1. NaBiHf2O6 (P4/mmm), at 20 GPa: GGA-PBEsol calculated smallest direct gap 2.665 eV
2. PbZn5S3Se3 (Cm, monoclinic), lattice parameters set to PbCd5S3Se3 values: GGA-PBEsol calculated smallest direct gap 1.540 eV
3. α-rhombohedral B, biaxial ε_∥ = -0.8%, (10-10) plane: LDA calculated smallest direct gap 1.699 eV; vs experiment: B (amorphous): smallest direct gap = 1.38 eV (film, from spectral dependence of imaginary permittivity, optical constants)
4. wurtzite BP, biaxial ε_∥ = +0.5%, (0001) plane: GW (G0W0@PBE) calculated smallest direct gap 3.581 eV; vs experiment: BP (F-43m): smallest direct gap = 4.25 eV (film, photo- and electroreflectance)
5. ScInN2 (P4/mmm): GW (G0W0@PBE) calculated smallest direct gap 1.555 eV
6. Lu2HgS4 (Fd-3m, cubic): HSE06@PBE calculated smallest direct gap 1.305 eV
7. WSeTe (P-6m2, hexagonal): HSE06@PBE calculated smallest direct gap 1.214 eV
8. Pb2AlNbO6 (P4/mmm, tetragonal), biaxial ε_∥ = +3.6%, (110) plane: r²SCAN calculated smallest direct gap 1.428 eV
9. Y6ScGaN8 (C2/m, monoclinic): LDA calculated smallest direct gap 0.533 eV
10. 2H-WTe2, biaxial ε_∥ = +0.75%, (0001) plane: PBE0@PBE calculated smallest direct gap 2.087 eV
11. 6H-ZnS, biaxial ε_∥ = -4.5%, (0001) plane: HSE06@PBE calculated smallest direct gap 3.164 eV; vs experiment: unstrained ZnS (6H, P63mc): band gap = 3.84 eV
12. WMoSe4 (P-6m2), -2.4% biaxial strain in the (0001) plane: HSE06@PBE (remark: doubtful: the step to a band edge, which was taken from another method's bands, may not hold here) calculated smallest direct gap 2.216 eV; vs experiment: unstrained WMoSe4 (alloy, P63/mmc): smallest direct gap = 1.56 eV (optical absorption at room temperature)
13. AlGa3N4 (P3m1, trigonal): HSE06@PBE calculated smallest direct gap 3.655 eV; vs experiment: AlGa3N4 (alloy, P63mc): band gap = 3.95 eV (film, 106 nm, 300 K, spectroscopic ellipsometry)
14. As2O2Te (R3m, rhombohedral): HSE06@PBE calculated smallest direct gap 0.871 eV
15. Sn3S4Se2, atomically thin sheet, +1.5% in-plane uniaxial strain perpendicular to the shortest lattice vector: HSE06@PBE calculated smallest direct gap 1.740 eV
16. ZrPtS2Se2 (P3m1, trigonal): HSE calculated smallest direct gap 1.632 eV